Calculated properties

1. GaAlP2 in P3m1, trigonal: SevenNet-l3i5+D3(BJ) (machine-learned potential) (remark: without LO-TO splitting) highest zone-center phonon 422 cm-1
2. La2CuZrS6 in Fm-3m, cubic: SevenNet-0 (machine-learned potential) (remark: without LO-TO splitting) highest zone-center phonon 488 cm-1
3. NaLiH2 in P4/mmm: PBE+D3(BJ) (remark: without LO-TO splitting) highest zone-center phonon 1080 cm-1
4. PbHgSe2 in R-3m, rhombohedral: PET-MAD-S 1.6 (machine-learned potential) (remark: without LO-TO splitting) highest zone-center phonon 145 cm-1
5. rock-salt ScN in Fm-3m, +2.4% biaxial strain in the (001) plane, other dimensions held: PET-MAD-S 1.6 (machine-learned potential) (remark: without LO-TO splitting) highest zone-center phonon 367 cm-1 [measured: ScN (Fm-3m): highest zone-centre phonon 340.7 cm⁻¹ (film, spectroscopic ellipsometry)]
6. AlYO3 in P3m1: SevenNet-l3i5 (machine-learned potential) (remark: without LO-TO splitting) highest zone-center phonon 743 cm-1
7. NbWMo2 in Fm-3m, cubic: GGA-PBE (remark: without LO-TO splitting) highest zone-center phonon 243 cm-1
8. CuAlC2O6 in R-3, rhombohedral, biaxial ε∥ = +0.75%, (0001) plane: GGA-PBEsol (remark: without LO-TO splitting) highest zone-center phonon 1407 cm-1
9. BiSb7 in R3m, rhombohedral: r²SCAN+D3(BJ) (remark: without LO-TO splitting) highest zone-center phonon 157 cm-1
10. Sn2GeC in Cm: PET-MAD-S 1.6 (machine-learned potential) (remark: without LO-TO splitting) highest zone-center phonon 523 cm-1
11. hcp Ag in P63/mmc, hexagonal, under uniaxial strain of -0.5% in the [0001] direction: GGA-PBE (remark: without LO-TO splitting) highest zone-center phonon 162 cm-1
12. TaZrSi2 in R-3m, rhombohedral, biaxial ε∥ = +1%, (0001) plane: MACE-MPA-0 (machine-learned potential) (remark: without LO-TO splitting) highest zone-center phonon 340 cm-1
13. TiWTe8 in P422, tetragonal: PET-OMat-S (machine-learned potential) (remark: without LO-TO splitting) highest zone-center phonon 240 cm-1
14. In6PAs2Sb3 in Pm, monoclinic: PET-MAD-S 1.6 (machine-learned potential) (remark: without LO-TO splitting) highest zone-center phonon 292 cm-1
15. In4P2AsSb in P-4m2, -0.75% biaxial strain in the (001) plane: GGA-PBEsol (remark: without LO-TO splitting) highest zone-center phonon 306 cm-1
16. SrCaScTcO6 in F-43m, cubic: MACE-MPA-0 (machine-learned potential) (remark: without LO-TO splitting) highest zone-center phonon 804 cm-1
17. In4Se3S in P3m1, trigonal: PBEsol+D3(BJ) (remark: without LO-TO splitting) highest zone-center phonon 275 cm-1
18. ZrSiC2 in R3m: PET-MAD-S 1.6+D3(BJ) (machine-learned potential) (remark: without LO-TO splitting) highest zone-center phonon 789 cm-1
19. Al2SeS, freestanding sheet, keeping the Ga2SeS lattice: GGA-PBEsol (remark: without LO-TO splitting) highest zone-center phonon 469 cm-1
20. In5PAs4 in R3m, rhombohedral: GFN1-xTB (tight binding) (remark: without LO-TO splitting) highest zone-center phonon 337 cm-1
21. Zr3N in R-3c, rhombohedral, biaxial ε∥ = -1.5%, (0001) plane: GGA-PBEsol (remark: without LO-TO splitting) highest zone-center phonon 525 cm-1
22. Na6SbBi in P-6m2, hexagonal: GGA-PBE (remark: without LO-TO splitting) highest zone-center phonon 188 cm-1
23. FePd6In in P4/mmm, tetragonal: PET-OMat-S (machine-learned potential) (remark: without LO-TO splitting) highest zone-center phonon 206 cm-1
24. SiHfCN in Cm, monoclinic: PET-MAD-S 1.6 (machine-learned potential) (remark: without LO-TO splitting) highest zone-center phonon 781 cm-1
25. LuGa3 in Pm-3m, cubic: MACE-MPA-0 (machine-learned potential) (remark: without LO-TO splitting) highest zone-center phonon 173 cm-1
26. Sn2GeS3 in P-3m1, trigonal: GGA-PBE (remark: without LO-TO splitting) highest zone-center phonon 233 cm-1
27. Al4P2NSb in Pmm2: GGA-PBEsol (remark: without LO-TO splitting) highest zone-center phonon 631 cm-1
28. GeSi3 in R3m, rhombohedral, biaxial ε∥ = +1.2%, (0001) plane: MACE-MPA-0 (machine-learned potential) (remark: without LO-TO splitting) highest zone-center phonon 389 cm-1 [measured: Si0.75Ge0.25 (diamond-type random alloy, Fd-3m): highest zone-centre phonon 502 cm⁻¹ (film, 300 K, Raman scattering)]
29. TiMoCoAl in Pmmm, orthorhombic, biaxial ε∥ = -3%, (010) plane: GGA-PBE (remark: without LO-TO splitting) highest zone-center phonon 440 cm-1
30. GdAgPb in P63/mmc, hexagonal: SevenNet-l3i5 (machine-learned potential) (remark: without LO-TO splitting) highest zone-center phonon 141 cm-1
31. SnSi2C3 in P3m1, trigonal, biaxial ε∥ = -1%, (0001) plane: PET-OMAD-S (machine-learned potential) (remark: without LO-TO splitting) highest zone-center phonon 909 cm-1
32. SnGeO4 in Cmmm, +1% uniaxial strain along [100]: AM05 (remark: without LO-TO splitting) highest zone-center phonon 750 cm-1